Computed values

CuZr2Hf (P4/mmm), biaxial ε∥ = +0.8%, (001) plane / PET-OMat-S (machine-learned potential) / lowest ω_opt(Γ) (< 0 if imaginary): 96.07 cm⁻¹
MgLi2 (Cmcm) / SevenNet-0 (machine-learned potential) / formation energy per atom: -0.03 eV atom⁻¹
MAX-phase GaMo2C, -2% [1-100] uniaxial strain / DFT-HSE06 / mean atomic volume: 12.9 A^3/atom
Al4PbSb4S (R3m), using the CdAl4Sb4S cell parameters / DFT-HSE06 / calculated VBM–CBM gap: 1.10 eV
MnPt8 (I4/mmm), +4.5% shear strain between [100] and [001] / DFT-PBEsol / lowest ω_opt(Γ) (< 0 if imaginary): 96.20 cm⁻¹
rhombohedral germanium(II) telluride, [11-20], [1-100] shear strain component = +5.4% / DFT-r2SCAN (remark: without LO-TO splitting) / ω_max(Γ): 160 cm⁻¹; vs measured: unstrained GeTe (rhombohedral ferroelectric, R3m): highest zone-centre phonon 127 cm⁻¹ (Raman scattering)
strontium oxyorthosilicate (Sr3SiO5) (I4/mcm) / DFT-PBEsol / orientationally averaged electronic relative permittivity εr,∞: 3.558 / static refractive index n(0) averaged over directions: 1.886 / optical anisotropy Δn (ne − no): -0.003; vs measured: Sr3SiO5 (P4/ncc): refractive index 1.785 (at 589 nm, least principal value)
AgZrZn2 (Amm2) / DFT-PBEsol / Poisson's ratio (Hill): 0.321 / longitudinal sound velocity vl (polycrystalline): 4.512 km/s / S-wave velocity of the polycrystalline material: 2.318 km/s / Debye temperature from elastic constants: 303.2 K
Al2In2NP3 (Pmm2), -3% [010] uniaxial strain / DFT-HSE06 / mean atomic volume: 19.6 A^3/atom
fluorite-type CoSi2 (Fm-3m), -3% uniaxial strain along [111] / DFT-PBEsol / basal-plane ρλ: 9.249 10⁻¹⁶ Ω m² / c-axis resistivity scaling figure of merit (ρ0λ): 8.983 10⁻¹⁶ Ω m² / energy relative to the unstrained structure: 10.04 meV per atom / applied uniaxial stress (σ > 0 for tension): -8.210 GPa
Al2GaBSb4 (Pmm2) / PET-OMat-S (machine-learned potential) / formation energy per atom: 0.07 eV atom⁻¹
PtSn2S2Se4 (P3m1) / r²SCAN+rVV10 / calculated VBM–CBM gap: 0.38 eV
GeSi2 (Imma), +0.5% uniaxial strain along [010] / DFT-r2SCAN / energy relative to the unstrained structure: 0.243 meV per atom / applied uniaxial stress (σ > 0 for tension): 0.814 GPa
ZnPb3STe3 (R3m) / DFT-HSE06 / calculated Eg (direct): 1.659 eV / Voigt–Reuss–Hill shear modulus: 3.83 GPa / Young's modulus E in the Hill approximation: 10.96 GPa / elastic constant C11: 36.46 GPa / elastic constant C12: 17.99 GPa / elastic constant C13: 19.71 GPa
GaNi3CuZr (R3m) / DFT-r2SCAN / mean atomic volume: 13.0 A^3/atom
Na2AsPS4 (P1) / DFT (LDA) (remark: doubtful) / orientationally averaged electronic relative permittivity εr,∞: 6.635 / static refractive index n(0) averaged over directions: 2.576
TiHfS4 (C2/c), using the HfZrS4 cell parameters / r²SCAN+rVV10 / avg. NN distance rNN: 2.484 angstrom / ⟨d⟩ from the Ti site to its 6 NNs: 2.473 angstrom
GaAgPdCa (R3m), using the CaPdCuGa cell parameters / DFT-PBEsol / calculated VBM–CBM gap: 0.00 eV
InAg2Au (I-4m2) / LAK / D(E) averaged from about 0.2 eV below to about 0.2 eV above EF: 0.267 states/eV per atom / average vF: 13.79 10⁵ m/s
CoCuS2 (P21/m) / DFT-r2SCAN / formation energy per atom: -0.42 eV atom⁻¹
dialuminum triselenide (Al2Se3) (I41md) / DFT-HSE06 / mean atomic volume: 27.9 A^3/atom; vs measured: Al2Se3 (Cc): volume 24.63 Å³/atom (diffraction)
BaCdOPo (P63mc) / vdW-DF2 / mean atomic volume: 32.6 A^3/atom
Au2RbCsCl2F4 (Cm) / DFT-r2SCAN / lowest ω_opt(Γ) (< 0 if imaginary): 30.92 cm⁻¹
GaInSc2N4 (P2/m), biaxial ε∥ = +2.4%, (001) plane / DFT-PBEsol / mean atomic volume: 11.5 A^3/atom
ZnTe (P6422), +2.4% biaxial strain in the (11-20) plane / DFT-HSE06 / εzz (z normal to the (11-20) plane): -1.680 %
SrCl4 (P-1) / DFT-HSE06 / calculated Eg (direct): 4.064 eV
CSi11 (P-4m2) / DFT-r2SCAN / lowest ω_opt(Γ) (< 0 if imaginary): 102.6 cm⁻¹ / average lattice thermal conductivity at room temperature: 32.42 W/m-K / κL perpendicular to c at room temperature: 33.50 W/m-K / lattice thermal conductivity in the c direction at room temperature: 30.25 W/m-K / isotopically pure lattice thermal conductivity κ_pure at room temperature, averaged over x, y and z: 33.16 W/m-K
CdRbP (P-6m2) / DFT-HSE06 / calculated Eg (direct): 0.907 eV
Ca2Co2O5 (Ima2) / DFT-PBEsol (remark: not the ground state) / formation energy per atom: -1.89 eV atom⁻¹
In2Au (C2/c) / DFT-PBEsol / electron-phonon interaction constant lambda: 0.642 / mean free path of electrons at room temperature: 8.735 nm
ZnAu2CdBa (F222) / HISS / mean atomic volume: 24.9 A^3/atom
CuSbSe (Pmn21) / DFT-PBEsol / longitudinal sound velocity vl (polycrystalline): 3.959 km/s / S-wave velocity of the polycrystalline material: 1.808 km/s / Debye temperature from elastic constants: 221.2 K